Computed values

BSi₂P (I4̄2d); DFT (PBEsol) (remark: without LO-TO splitting); maximum zone-center phonon frequency (no LO-TO splitting): 763 cm⁻¹
TlCaSCl (R3m); r2SCAN+rVV10+SOC; cell volume per atom: 27 Å³ per atom
Al₅NiSc₃ (P6̄2m); SevenNet-0 (machine-learned potential); cell volume per atom: 18 Å³ per atom
AlB2-type yttrium diboride (P6/mmm); MACE-MPA-0 (machine-learned potential) (remark: without LO-TO splitting); maximum zone-center phonon frequency (no LO-TO splitting): 597 cm⁻¹
GaAlN2 (I-42d); SCAN (remark: doubtful: it includes the strain energy of another functional's geometry); enthalpy of formation: -1.1 eV per atom
ordered Cd₀.₂₅Zn₀.₅Hg₀.₂₅Se₀.₂₅Te₀.₇₅ (Cm), under biaxial strain of -1% in the (001) plane; DFT (PBEsol); cell volume per atom: 29 Å³ per atom
RbTlIn2Cl4 (P2/m), +2.4% biaxial strain in the (010) plane; r2SCAN meta-GGA; lowest optical phonon frequency at Γ (imaginary shown as negative): -62.64 cm⁻¹; average high-frequency dielectric constant: 3.755; isotropically averaged refractive index n(λ → ∞): 1.938
Mg4Au2In (R-3m); HSEsol (remark: doubtful: the k-mesh, or the interpolation on it, may be too coarse); electronic DOS in a window of about ±0.2 eV centered on the Fermi energy: 0.326 states/eV per atom
ZnCu₂Ti (Fm3̄m); RPA@r2SCAN; enthalpy of formation: -0.2 eV per atom
NaLa2InTe4 (P2/m); MACE-MPA-0 (machine-learned potential); cell volume per atom: 37 Å³ per atom
CsK2BiF6 (R3); DFT (PBEsol); lowest optical phonon frequency at Γ (imaginary shown as negative): 57.63 cm⁻¹; average high-frequency dielectric constant: 2.248; isotropically averaged refractive index n(λ → ∞): 1.499; birefringence Δn (ne − no): -0.017
gray antimony (Sb), under biaxial strain of +0.5% in the (112̄0) plane; DFT (PBEsol); cell volume per atom: 30 Å³ per atom [experiment: unstrained Sb (R-3m): volume 30.20 Å³/atom (diffraction)]
ordered AlP₀.₅As₀.₅ (C2/m); TM (remark: doubtful: it includes the strain energy of another functional's geometry); enthalpy of formation: -0.2 eV per atom
4H-tin disulfide, P = 3 GPa; HSE06+D3(BJ); theoretical minimum direct band gap: 2.279 eV [experiment: SnS2 (CdI2 type, P-3m1) at ambient pressure: smallest direct gap 2.88 eV (single crystal, forbidden direct transitions, optical absorption)]
AgAlSe₂ (silver aluminum selenide) (P3m1), under uniaxial strain of +1.5% in the [11̄00] direction; r2SCAN meta-GGA (remark: without LO-TO splitting); maximum zone-center phonon frequency (no LO-TO splitting): 359 cm⁻¹
Cu3Au-type Ir₃V; DFT (PBEsol); λe-ph: 0.277; electron MFP at 300 K: 10.54 nm
HfZrSi2O8 (I-4), +2.4% biaxial strain in the (001) plane; r2SCAN meta-GGA; perpendicular strain ε⊥ along the (001) normal: -2.088 %
InRb₂CsBr₂Cl₂ (P2/m); HSE06 hybrid DFT; enthalpy of formation: -1.7 eV per atom
RhCo5 (P4/mmm), on the lattice of RhCu5; HSE06 hybrid DFT; magnetic moment: 1.8 Bohr magnetons per atom
Ga₄Mn (Im3̄m), under biaxial strain of +1% in the (001) plane; r2SCAN meta-GGA; electronic DOS in a window of about ±0.4 eV centered on the Fermi energy: 0.249 states/eV per atom; maximum phonon frequency at Γ (simulation cell): 332.4 cm⁻¹; maximum site-projected spin moment: 2.046 μB; strain energy Es: 1.898 meV per atom; average in-plane stress (tensile positive): 1.733 GPa [experiment: unstrained Ga4Mn (cubic PtHg4 type, Im-3m): ordered moment 0.8 μB (for Mn, 1.5 K, neutron powder diffraction)]
PtV₃Hf₂ (R3̄m), under uniaxial strain of +1.5% in the [0001] direction; DFT (PBEsol); cell volume per atom: 16 Å³ per atom
SnTaSi₂CGe₃ (Cm); r2SCAN meta-GGA; cell volume per atom: 21 Å³ per atom
SnCuZr (P6₃mc); DFT (PBEsol); lowest optical phonon frequency at Γ (imaginary shown as negative): 90.78 cm⁻¹; phonon contribution to the basal-plane electrical resistivity at 300 K: 108.6 μΩ·cm; phonon resistivity ρph parallel to c at T = 300 K: 21.81 μΩ·cm; λe-ph: 0.327; electron MFP at 300 K: 5.946 nm
AlSiP (P3m1), -1.5% biaxial strain in the (0001) plane; PBEsol+D3(BJ); theoretical minimum direct band gap: 2.022 eV